Computed values

We ran r2SCAN on an isolated sheet of TiZr₃S₈ and found that its ionization energy is 6.7 eV.
We ran HISS on an isolated sheet of monoclinic USb₂O₆ in C2/m (1 layer) and found that its ionization energy is 7.4 eV.
When the (112̄0) trigonal Pb₂NaRbAs₂ surface in P3m1 (8.5 Å film) is calculated with MS1, the ionization energy is 3.3 eV.
We ran rev-vdW-DF2 on the (010) surface of orthorhombic rubidium tin trichloride (RbSnCl₃) in Amm2 (15.2 Å film) (remark: doubtful: the cells may differ in a second way, such as a distortion that only some of them made, so their differences needn't come from the stated change) and found that its ionization energy is 5.4 eV.
When the (100) orthorhombic CaBaGe surface in Pnma (4.2 Å film) is calculated with r2SCAN, the ionization energy is 2.3 eV.
When the (100) surface of SrB2C2 in I4/mcm (10.8 Å film) is calculated with PBEsol, the ionization energy is 4.7 eV.
We ran r2SCAN on the (110) orthorhombic GaInSb₂ surface in Pmc2₁ (7.7 Å film) and found that its ionization energy is 4.8 eV.
We ran r²SCAN+rVV10 on the (101̄0) rhombohedral AlCoF₆ surface in R3̄ (4.3 Å film) (remark: doubtful: the cells may differ in a second way, such as a distortion that only some of them made, so their differences needn't come from the stated change) and found that its ionization energy is 9.4 eV.
We ran HSE12 on the (101) surface of Pb2SeTe in P4/nmm (8.4 Å film) and found that its ionization energy is 4.8 eV.
When an isolated sheet of orthorhombic Ge₂SSe in Pmc2₁ (4 layers) is calculated with LDA (remark: doubtful), the ionization energy is 4.6 eV. Measurements on Ge2SSe (alloy, Pnma) find an ionisation energy of 5.6 eV (XPS).
We ran r²SCAN+D3(BJ) on the (100) orthorhombic SnCs₂BrI₃ surface in Immm (14.4 Å film) and found that its ionization energy is 4.6 eV.
When the (110) cubic NaFr₂AsBr₆ surface in Fm3̄m (15.6 Å film) is calculated with PBEsol, the ionization energy is 6.1 eV.
We ran LDA on the (112̄0) trigonal PbGeTeO₆ surface in P312 (7.7 Å film) and found that its ionization energy is 7.2 eV.
We ran LDA on the (100) orthorhombic ZnMgO₂ surface in Pmmn (9.0 Å film) and found that its ionization energy is 4.8 eV.
When the (010) surface of Fr2Na3Br5 in C2/m (7.0 Å film) is calculated with HSE12, the ionization energy is 6.6 eV.
We ran mBEEF on the (100) tetragonal HgRb₂GeSe₄ surface in I4̄ (11.6 Å film) and found that its ionization energy is 5.6 eV.
We ran rev-vdW-DF2 on the (010) surface of orthorhombic strontium arsenide (Sr₃As₂) in Immm (11.9 Å film) and found that its ionization energy is 3.2 eV.
When the (010) surface of blossite (copper pyrovanadate) (5.1 Å film) is calculated with HSE06 (remark: not the ground state), the ionization energy is 8.3 eV.
When the (110) surface of Ge3Si in I-42d (15.9 Å film, hydrogen-capped) is calculated with HSE06, the ionization energy is 4.7 eV.
When the (100) tetragonal TiCdNa₂O₄ surface in I4̄ (5.1 Å film) is calculated with r2SCAN, the ionization energy is 5.2 eV.
When the (010) double perovskite OsFeCa₂O₆ surface (5.5 Å film) is calculated with HSE06 (remark: doubtful), the ionization energy is 5.8 eV.
When the (010) monoclinic BiLaO₂Se surface in P2₁/m (8.1 Å film) is calculated with mTASK, the ionization energy is 4.1 eV.
When the (010) surface of Ca5As4P4 in C2/m (6.0 Å film) is calculated with HSE06, the ionization energy is 3.7 eV.
When an isolated sheet of monoclinic W₂S₃Se in Pc (1 layer) is calculated with HSE06+D3 (remark: doubtful), the ionization energy is 5.7 eV.
When the (001) surface of Ca2SiS4 in Fddd (11.2 Å film) is calculated with N12, the ionization energy is 5.9 eV.
We ran LDA on the (10-10) surface of Cd2HgO3 in R-3m (5.9 Å film) and found that its ionization energy is 5.5 eV.
We ran rev-vdW-DF2 on an isolated sheet of orthorhombic Zr₂SSe₃ in Pmn2₁ (4 layers) (remark: doubtful) and found that its ionization energy is 5.9 eV.
When the (112̄0) rhombohedral HfSrP₂ surface in R3m (7.6 Å film) is calculated with r²SCAN+SOC, the ionization energy is 3.6 eV.
We ran HSE12 on an isolated sheet of NbSe₂I₂ and found that its ionization energy is 6.1 eV.
When the (100) surface of Sr2MgSb2 in Cmc21 (4.7 Å film) is calculated with HSE06, the ionization energy is 4.0 eV.
We ran LDA on the (100) orthorhombic Ag₂GeSSe₂ surface in Cmc2₁ (6.1 Å film) and found that its ionization energy is 5.7 eV.
We ran HSE06 on the (010) orthorhombic WLa₂N₄ surface in Fddd (8.0 Å film) and found that its ionization energy is 4.8 eV.